* CuBSSe (Cc): r²SCAN volume per atom 15.4 Å3/atom
* PtTiO<sub>4</sub> (Imm2): SCAN+rVV10 volume per atom 10.6 Å3/atom
* SrO2 (C2/c): PET-OMat-S (machine-learned potential) volume per atom 15.6 Å3/atom; vs measured: SrO2 (I4/mmm): volume = 13.76 Å³/atom (diffraction)
* SiGe<sub>4</sub> (R-3m): HSE volume per atom 22.3 Å3/atom
* Ti10Mn8FeNi (I4/mmm): r²SCAN (remark: doubtful: the cells may be in different spin or electronic states, so their differences needn't come from the stated change) volume per atom 13.0 Å3/atom
* Hf11Ru (Immm): PET-OMAD-S (machine-learned potential) volume per atom 20.7 Å3/atom
* chalcopyrite ZnGeAs<sub>2</sub>, +3% (100) biaxial strain: SevenNet-0 (machine-learned potential) volume per atom 24.0 Å3/atom; vs measured: unstrained ZnGeAs2 (I-42d): volume = 22.40 Å³/atom (diffraction)
* Tl2FeSnTe4 (I-42m): GGA-PBEsol volume per atom 30.1 Å3/atom